First-principles data

[r2SCAN] CuTe₂Y in P3m1: incompressibility = 54 GPa
[r2SCAN] Au3Al in Pmmn: incompressibility = 139 GPa
[r²SCAN+U] CrO₆TaTi in P4̄2₁m: incompressibility = 235 GPa
[r²SCAN+rVV10] I₃NdSc in C2/m: incompressibility = 20 GPa
[r2SCAN] LuMn6Sn4Ge2 in P6/mmm: incompressibility = 70 GPa
[r²SCAN+rVV10] BO₃Rh in R3̄c: incompressibility = 238 GPa
[r²SCAN+rVV10] aluminum arsenite (AlAsO₃) in Pnma: incompressibility = 176 GPa
[r²SCAN+U] FeO₄RhZn in Imma: incompressibility = 193 GPa
[r2SCAN] GaPd₇ in Fm3̄m: incompressibility = 183 GPa
[r2SCAN] MnTi₂ in Fd3̄m: incompressibility = 97 GPa
[r²SCAN+rVV10] Br₅CuRb₂ in I4mm: incompressibility = 18 GPa
[r2SCAN] clinoenstatite (MgSiO3) in P21/c: incompressibility = 116 GPa; vs lab value: bulk modulus = 108.5 GPa (powder, synchrotron X-ray diffraction in a multi-anvil press)
[r²SCAN+U] Li₄Ni₃O₁₆P₄Sn in Pm: incompressibility = 84 GPa
[r2SCAN] LiTi4N5 in I4/m: incompressibility = 262 GPa
[PBEsol] HfTi3N4 in Cmmm: incompressibility = 290 GPa
[r2SCAN] magnesium indium sulfide (MgIn₂S₄) in Fd3̄m: incompressibility = 73 GPa
[r2SCAN] ZrIr in Cmcm: incompressibility = 200 GPa
[r2SCAN] La₄OsSi in C2/c: incompressibility = 37 GPa
[r2SCAN] BCu₂GaSe₄ in I4̄: incompressibility = 81 GPa
[r2SCAN] Al₅Ba₅Pb in P6̄m2: incompressibility = 31 GPa
[r2SCAN] As₂Bi₄Se₃ in P3̄m1: incompressibility = 30 GPa
[r2SCAN] silver gallium telluride (AgGaTe₂) in I4̄2d: incompressibility = 46 GPa; vs lab value: bulk modulus = 41.2 GPa (by x-ray diffraction under pressure, on a powder)
[r2SCAN] CCr₂LaSi₂ in P4/mmm: incompressibility = 142 GPa
[r²SCAN+rVV10] Bi₂OSe₂ in C2/m: incompressibility = 30 GPa
[r2SCAN] Mg2Pd3In3 in P63/mcm: incompressibility = 86 GPa
[r2SCAN] Ge₂N₂Sr₃ in P2₁/m: incompressibility = 55 GPa
[PBEsol] OSn₃Ti₅ in P6₃/mcm: incompressibility = 132 GPa
[r2SCAN] Mn₅Na₄O₁₂ in C2: incompressibility = 92 GPa
[r2SCAN] Ba₂PdSn₆ in Amm2: incompressibility = 43 GPa
[r2SCAN] Al₄Co₅Mn in P4/mmm: incompressibility = 183 GPa
[r2SCAN] LaCuTeS in P21/c: incompressibility = 65 GPa
[r2SCAN] B₂OsTb in Pnma: incompressibility = 216 GPa